DFT results

PBEsol run on orthorhombic Ti2GeSi in C222 finished: energy of formation = -0.35 eV/atom
PBEsol run on orthorhombic Ba3AlAs3 in Cmce, +3% biaxial strain parallel to (001) finished: volume = 33.1 Å³/atom; vs experimental value: unstrained Ba3AlAs3 (Cmce): volume = 32.33 Å³/atom (200 K, diffraction)
PBEsol+D3 run on BiSbTe3, 2D sheet, in-plane strain: -1.5%, biaxial finished: computed smallest direct gap = 1.106 eV
PBE run on TaZrN2 in P4/mmm (remark: doubtful) finished: mean Fermi velocity = 9.156 10⁵ m/s